DFT results

| Formula | Symmetry | Case | Functional | Remark | Result | experiment |
|---|---|---|---|---|---|---|
| ordered Hg$_{0.2}$Zn$_{0.8}$S$_{0.4}$Te$_{0.6}$ | No. 8 | - | DSH | - | theoretical largest energy gap near the Fermi level 1.546 eV; theoretical energy of the lowest unoccupied state relative to the highest occupied state 1.546 eV | - |
| Cu$_{2}$ZnSnS$_{4}$ | No. 82 | selenium substitutional on tin, substituted fraction x = 1/5 | WC | - | theoretical largest energy gap near the Fermi level 0.470 eV; theoretical energy of the lowest unoccupied state relative to the highest occupied state 0.470 eV | - |
| ordered Sn$_{0.125}$Ge$_{0.75}$Si$_{0.125}$ | No. 38 | neutral silicon antisite on the germanium site (site 2 of 4), periodic cell with 32 atoms | hybrid DFT (HSE06) | - | theoretical largest energy gap near the Fermi level 0.283 eV; theoretical energy of the lowest unoccupied state relative to the highest occupied state 0.283 eV | - |
| Ca$_{2}$SnS$_{4}$ | No. 55 | neutral sulfur antisite on the tin site, periodic cell with 28 atoms | evGW0@r2SCAN | - | theoretical largest energy gap near the Fermi level 2.151 eV; theoretical energy of the lowest unoccupied state relative to the highest occupied state 2.151 eV | undoped Ca2SnS4 (orthorhombic): band gap 2.32 eV |
| ordered Ga$_{0.5}$Al$_{0.5}$P$_{0.5}$Sb$_{0.5}$ | No. 6 | neutral antimony antisite on the phosphorus site (site 3 of 3), periodic cell with 24 atoms | DFT (r2SCAN) | - | theoretical largest energy gap near the Fermi level 0.287 eV; theoretical energy of the lowest unoccupied state relative to the highest occupied state 0.287 eV | - |
| tetragonal LaVO4 | I41/amd | Ca substituting for La, 1 in 6 | r2SCAN+rVV10 | - | theoretical largest energy gap near the Fermi level 3.404 eV; theoretical energy of the lowest unoccupied state relative to the highest occupied state 0.000 eV | undoped LaVO4 (monoclinic monazite, P21/c): band gap 3.4 eV (powder, 300 K, diffuse reflectance) |
| Cu$_{3}$NbSeTe$_{3}$ | No. 160 | antimony substitutional on selenium, substituted fraction x = 1/4 | DFT-PBEsol | - | theoretical largest energy gap near the Fermi level 0.800 eV; theoretical energy of the lowest unoccupied state relative to the highest occupied state 0.000 eV | - |
| Cs$_{2}$ZnS$_{2}$ | No. 72 | rubidium substitutional on cesium, substituted fraction x = 1/12 | DFT (r2SCAN) | - | theoretical largest energy gap near the Fermi level 3.162 eV; theoretical energy of the lowest unoccupied state relative to the highest occupied state 3.162 eV | - |
| Ga4Al2P3Sb3 | Cm | - | DFT-PBEsol | - | theoretical largest energy gap near the Fermi level 0.466 eV; theoretical energy of the lowest unoccupied state relative to the highest occupied state 0.466 eV | - |
| PbCd$_{3}$SeTe$_{3}$ | No. 25 | - | rev-vdW-DF2 | - | theoretical largest energy gap near the Fermi level 0.917 eV; theoretical energy of the lowest unoccupied state relative to the highest occupied state 0.917 eV | - |
| YSc4AlN6 | C2/m | neutral Al-on-Sc antisite (site 2 of 2), 36-atom cell | hybrid DFT (HSE06) | doubtful: the cells may differ in a second way, such as a distortion that only some of them made, so their differences needn't come from the stated change | theoretical largest energy gap near the Fermi level 1.451 eV; theoretical energy of the lowest unoccupied state relative to the highest occupied state 1.451 eV | - |
| BiTaO4 | P-1 | Si substituting for O (site 8 of 8), 1 in 16 | DFT-PBEsol | doubtful | theoretical largest energy gap near the Fermi level 1.081 eV | undoped BiTaO4 (P-1): band gap 2.77 eV (powder, UV-visible diffuse reflectance) |
| CaRuO$_{4}$ | No. 141 | osmium substitutional on ruthenium, substituted fraction x = 1/8 | r2SCAN+rVV10 | - | theoretical largest energy gap near the Fermi level 0.714 eV; theoretical energy of the lowest unoccupied state relative to the highest occupied state 0.714 eV | - |
| chalcopyrite CuGaTe2 | I-42d | Se substituting for Cu, 1 in 16 | DSH | doubtful | theoretical largest energy gap near the Fermi level 0.822 eV | undoped CuGaTe2 (chalcopyrite, I-42d): band gap 1.23 eV |
| ZnIn$_{2}$GeO$_{6}$ | No. 146 | neutral helium in an interstitial position, periodic cell with 40 atoms | hybrid DFT (HSE06) | - | theoretical largest energy gap near the Fermi level 3.354 eV; theoretical energy of the lowest unoccupied state relative to the highest occupied state 3.354 eV | - |
| ZnCrPO5 | P-1 | - | DFT-PBEsol | - | theoretical largest energy gap near the Fermi level 1.097 eV; theoretical energy of the lowest unoccupied state relative to the highest occupied state 1.097 eV | - |
| RbLaSiC$_{4}$N$_{8}$ | No. 82 | - | MGGAC | - | theoretical largest energy gap near the Fermi level 5.012 eV; theoretical energy of the lowest unoccupied state relative to the highest occupied state 5.012 eV | - |
| IrSbTe | No. 198 | - | hybrid DFT (HSE06) | - | theoretical largest energy gap near the Fermi level 1.261 eV; theoretical energy of the lowest unoccupied state relative to the highest occupied state 1.261 eV | - |
| Zn4P6N12O | I-43m | Sb substituting for Zn, 1 in 8 | hybrid DFT (HSE06) | - | theoretical largest energy gap near the Fermi level 2.828 eV; theoretical energy of the lowest unoccupied state relative to the highest occupied state 0.472 eV; net μ$_{spin}$ per cell 1 μB; maximum local spin moment 0.486 μB | - |
| In$_{5}$AlP$_{4}$As$_{2}$ | No. 6 | germanium substitutional on phosphorus (site 3 of 4), substituted fraction x = 1/16 | rev-vdW-DF2 | - | theoretical largest energy gap near the Fermi level 0.327 eV; theoretical energy of the lowest unoccupied state relative to the highest occupied state 0.000 eV | - |
| SrBi$_{2}$O$_{4}$ | No. 12 | - | vdW-DF-cx | - | theoretical largest energy gap near the Fermi level 2.141 eV; theoretical energy of the lowest unoccupied state relative to the highest occupied state 2.141 eV | - |
| stannite Cu2HgGeS4 | I-42m | - | HISS | - | theoretical largest energy gap near the Fermi level 1.780 eV; theoretical energy of the lowest unoccupied state relative to the highest occupied state 1.780 eV | Cu2HgGeS4 (high-temperature orthorhombic, Pmn21): band gap 1.6 eV |
| MgCdIn4O8 | R3m | - | hybrid DFT (HSE06) | - | theoretical largest energy gap near the Fermi level 2.144 eV; theoretical energy of the lowest unoccupied state relative to the highest occupied state 2.144 eV | - |
| 4H-GeC | - | - | B1WC | - | theoretical largest energy gap near the Fermi level 3.082 eV; theoretical energy of the lowest unoccupied state relative to the highest occupied state 3.082 eV | - |
| TiS$_{3}$ | No. 11 | aluminum substitutional on titanium, substituted fraction x = 1/8 | DD-r2SCANH | doubtful | theoretical largest energy gap near the Fermi level 0.681 eV; net μ$_{spin}$ per cell 0.500 μB; maximum local spin moment 0.073 μB | undoped TiS3 (P21/m): band gap 0.9 eV (77 K, photocurrent spectroscopy) |
| Cs4Cu2SbBi | Amm2 | Hg substituting for Cu, 1 in 8 | hybrid DFT (HSE06) | doubtful: the cells may be in different spin or electronic states, so their differences needn't come from the stated change | theoretical largest energy gap near the Fermi level 1.014 eV; theoretical energy of the lowest unoccupied state relative to the highest occupied state 0.000 eV | - |
| Cs$_{2}$KRhF$_{6}$ | No. 225 | neutral cesium antisite on the potassium site, periodic cell with 40 atoms | hybrid DFT (HSE06) | - | theoretical largest energy gap near the Fermi level 4.446 eV; theoretical energy of the lowest unoccupied state relative to the highest occupied state 4.446 eV | - |
| Cu$_{2}$FeSiS$_{4}$ | No. 31 | - | HSE03 | - | theoretical largest energy gap near the Fermi level 1.905 eV; theoretical energy of the lowest unoccupied state relative to the highest occupied state 1.905 eV; maximum local spin moment 3.477 μB | ordered moment 2.9 μB (for Fe, give or take 0.1, at 2 K, by neutron diffraction, on a powder) |
| MgP$_{4}$ | No. 14 | antimony substitutional on phosphorus (4-fold site), substituted fraction x = 1/32 | DFT-PBEsol | doubtful: the cell isn't fully relaxed | theoretical largest energy gap near the Fermi level 0.234 eV; theoretical energy of the lowest unoccupied state relative to the highest occupied state 0.234 eV | - |
| Rb$_{2}$LaNb$_{2}$O$_{7}$Cl | No. 123 | - | DFT (r2SCAN) | - | theoretical largest energy gap near the Fermi level 2.068 eV; theoretical energy of the lowest unoccupied state relative to the highest occupied state 2.068 eV | - |
| trirutile MgTa$_{2}$O$_{6}$ | - | hydrogen substitutional on oxygen (site 2 of 2), substituted fraction x = 1/24 | DFT-PBEsol | - | theoretical largest energy gap near the Fermi level 3.125 eV; theoretical energy of the lowest unoccupied state relative to the highest occupied state 0.000 eV | MgTa2O6 (P42/mnm): optical gap 4.28 eV (at an unstated temperature, from the absorption edge in transmission, on a single crystal) |
| Al$_{2}$B$_{6}$N$_{5}$P$_{3}$ | No. 156 | - | HSE12 | - | theoretical largest energy gap near the Fermi level 1.121 eV; theoretical energy of the lowest unoccupied state relative to the highest occupied state 1.121 eV | - |